Compound  Space group  Case  Method  Remark  Result  experiment
CsCl-type TaMo  -  on the lattice of MoW  HSE12s  -  density of states within about 0.2 eV of the Fermi level 0.503 states/eV per atom; mean Fermi velocity 9.178 10⁵ m/s  -
Ir₃Co₄  No. 160  +1% uniaxial strain along [1-100]  r²SCAN  -  net moment 1.17 μB/atom  -
Mg3NbIr4  I4/mmm  -  PET-OMat-S (machine-learned potential)  -  energy of formation -0.46 eV/atom  -
C₂Cl₄N₃P  No. 63  -  evGW0@r2SCAN  -  calculated band gap 6.74 eV  -
Ba₂ZnAl  No. 44  -1.5% biaxial strain in the (100) plane  HSE06  -  calculated band gap 0.00 eV  -
C4Cl3CoO4Ge  R3  at 0.5 GPa  SevenNet-l3i5+D3(BJ) (machine-learned potential)  -  lowest optical phonon at the zone centre (negative if imaginary) 50.72 cm⁻¹  -
MnGeSe₄  No. 10  spins alternating (100) planes  rev-vdW-DF2  -  density of states within about 0.4 eV of the Fermi level 0.443 states/eV per atom; largest spin moment on one atom 2.665 μB; energy relative to the ferromagnetic start -6.70 meV per Mn atom  -
C₂₀H₂₄N₄O₁₀  No. 2  -  rVV10  doubtful: the cell isn't fully relaxed  volume 9.1 Å³/atom  volume 9.40 Å³/atom (90 K, diffraction)
CrTi₂HfN₄  No. 160  at 4 GPa  GGA-PBEsol  -  change in volume -1.357 %  -
RhNi₃Cu₄  No. 139  -  r²SCAN  -  volume 11.4 Å³/atom  -
MgSbTe₂I  No. 12  -  DSH  -  calculated smallest direct gap 1.929 eV  -
C6H6Ga2F2O4  P-1  -  HSE06+D3  -  mean electron mass 1.24 m_e  -